Computed values

## alpha-NdB3O6
DFT-HSE06 results
largest spin moment on one atom: 2.901 μB

## MnCoO4 (space group Imma), (110) surface plane, film 8.0 angstroms in thickness
DFT-r2SCAN results
remark: doubtful
largest spin moment on one atom: 2.653 μB

## Ge2N2O (space group Cm), Na substituting for Ge, 1-in-12 replacement
DFT-r2SCAN results
remark: doubtful
largest spin moment on one atom: 0.693 μB

## OsAlO4 (space group P21/c)
DFT-HSE06 results
largest spin moment on one atom: 0.787 μB

## Mg3MnO4 (space group I4/mmm)
DFT-HSE06 results
remark: not the ground state
largest spin moment on one atom: 4.380 μB

## Sc2GeO5 (space group C2/c), neutral Sc monovacancy (site 3 of 3), 48-atom supercell
DFT-r2SCAN results
largest spin moment on one atom: 0.766 μB

## NaMgCuF6 (space group P312), (11-20) surface plane, film 7.7 angstroms in thickness
HISS results
remark: doubtful: the run may have ended in a false, metastable or unconverged electronic or spin state
largest spin moment on one atom: 1.349 μB

## LaNiO6I (space group P312), (11-20) surface plane, film 7.8 angstroms in thickness
DFT-r2SCAN results
largest spin moment on one atom: 0.867 μB

## FeIn2S4 (space group I-42m)
DFT-HSE06 results
largest spin moment on one atom: 3.425 μB

## TiVO4 (space group Pmc21), neutral vanadium monovacancy, 24-atom supercell
DFT-r2SCAN results
remark: doubtful
largest spin moment on one atom: 0.769 μB

## AgCrP2S6 (space group P2/c)
TASK results
remark: not the ground state
largest spin moment on one atom: 3.338 μB

## MoO3-II (space group P21/m), Bi substituting for Mo, 12.5% Bi
DFT-r2SCAN results
remark: doubtful: differences from other cells or methods may come from unequal k-meshes, smearings or other settings
largest spin moment on one atom: 0.558 μB

## PdRuF6 (space group R-3), (10-10) surface plane, film 7.2 angstroms in thickness
DFT-HSE06 results
largest spin moment on one atom: 1.841 μB

## SrCoGe2O6 (space group C2/c), (001) surface plane, film 10.5 angstroms in thickness
r2SCAN+rVV10 results
remark: doubtful: the result may have an error that comes from the set-up or the analysis
largest spin moment on one atom: 2.639 μB

## Mg15ReP8N24 (space group P1)
TM results
largest spin moment on one atom: 1.987 μB

## BaCuP2O7 (space group P-1)
vdW-DF results
largest spin moment on one atom: 0.000 μB

## Mg5VO6 (space group C2/m), (010) surface plane, film 13.4 angstroms in thickness
LDA+U results
largest spin moment on one atom: 2.676 μB

## monoclinic wolframite-type CuWO4 (space group P2/c)
r2SCAN+rVV10 results
remark: not the ground state
largest spin moment on one atom: 0.708 μB
measured: CuWO4 (P-1): ordered moment 0.67 μB (for Cu)

## EuZnSbF, thin (100)-oriented layer, ~8 Å thick, outermost Sb replaced by P
DFT-r2SCAN results
largest spin moment on one atom: 6.588 μB

## Li8TeSe3O16 (space group P2), neutral Li vacancy (site 3 of 5), 28-atom cell
mTASK results
remark: doubtful: the cell, or its vacuum, may be too small for this result
largest spin moment on one atom: 0.474 μB

## Li3SbNi2O6 (space group C2/m), (010) surface, 8.9 Å film
DFT-r2SCAN results
largest spin moment on one atom: 1.658 μB

## PuBr3 (space group Cmcm)
LDA+U results
largest spin moment on one atom: 4.786 μB

## NiV2F12 (space group P-1)
DFT-r2SCAN results
largest spin moment on one atom: 1.753 μB

## MgOsO4, thin (010)-oriented layer, approximately 13 Å in thickness, {110}-oriented in the parent tetragonal frame, selenium in place of the outermost oxygen
DFT-PBEsol results
remark: doubtful: the result may have an error that comes from the set-up or the analysis
largest spin moment on one atom: 0.700 μB

## RbMoPO5Cl (space group P4/nmm), (100) surface, 12.9 Å film
DFT (LDA) results
largest spin moment on one atom: 0.763 μB

## BaCuCrTe3 (space group P21/m), (010) surface, 6.3 Å film
r2SCAN+rVV10 results
largest spin moment on one atom: 3.593 μB

## Rb2CuCl2Br2 (space group Cmce), (001) surface plane, film 10.7 angstroms in thickness
DFT-r2SCAN results
largest spin moment on one atom: 0.522 μB

## VPtSe4 (space group C2/m), free-standing 2D crystal, number of layers: 2
rVV10 results
largest spin moment on one atom: 1.101 μB

## Mn3Co7 (space group P4/mmm), (101) surface plane, film 7.2 angstroms in thickness
DFT-HSE06 results
remark: not the ground state
largest spin moment on one atom: 4.092 μB

## CuMnGaS3 (space group P1)
DFT-r2SCAN results
largest spin moment on one atom: 4.253 μB

## Cd2MnHgTe4 (space group Pmm2)
r2SCAN+rVV10 results
largest spin moment on one atom: 4.473 μB

## K2CuNiF6 (space group I4/mmm), Sr substituting for K, 1-in-6 replacement
DFT-r2SCAN results
largest spin moment on one atom: 1.734 μB